Computed values

[LDA] alpha-stannous oxide (P4/nmm) (remark: without LO-TO splitting): highest zone-center phonon = 473 cm⁻¹
[GGA-PBEsol] rhombohedral In6WO12 (R-3), uniaxial strain ∥ [1-100]: +1%: energy relative to the unstrained cell = 0.538 meV/atom, uniaxial stress, positive in tension = 1.536 GPa
[GGA-PBEsol] cubic perovskite strontium zirconium oxide, at a pressure of 5 GPa: volume = 13.8 Å³ per atom; vs experiment: SrZrO3 (Pnma) at ambient pressure: volume 13.79 Å³/atom (diffraction)
[MACE-MPA-0 (machine-learned potential)] trigonal TlGaPAs (P3m1), uniaxial strain ∥ [0001]: +1%: volume = 25.9 Å³ per atom
[GGA-PBE] tetragonal Fe2Pt3Mn3 (P-4m2) (remark: not the ground state): formation energy = -0.10 eV per atom
[HSE06] monoclinic TaVO5 (P2/m), at a pressure of 15 GPa: computed smallest direct gap = 2.837 eV
[GGA-PBEsol] trigonal ordered In0.75Ga0.25N (P3m1): shear modulus (Hill average) = 59.61 GPa, Young's modulus (Hill average) = 157.1 GPa, elastic constant C11 = 224.2 GPa, elastic constant C12 = 105.9 GPa, elastic constant C13 = 92.24 GPa, elastic constant C33 = 263.9 GPa
[LAK] TiTaVN3 (Imm2): density of states within about 0.2 eV of the Fermi level = 0.536 states/eV per atom
[GW (G₀W₀@PBE)] h-BN (P63/mmc), at 1.5 GPa: computed smallest direct gap = 4.909 eV; vs experiment: BN (hexagonal (h-BN), P63/mmc): smallest direct gap 6.45 eV (film, doped, 300 K, photocurrent excitation spectroscopy)
[GGA-PBEsol] InTe (indium(II) telluride), nanosheet: mean in-plane Young's modulus of the sheet = 42.15 N/m
[GGA-PBE] BaPbFeBiO6 (F-43m), no spin: computed band gap = 0.00 eV
[MACE-MPA-0 (machine-learned potential)] tetragonal Ga3O4Cl (P4/mmm): formation energy = -1.41 eV per atom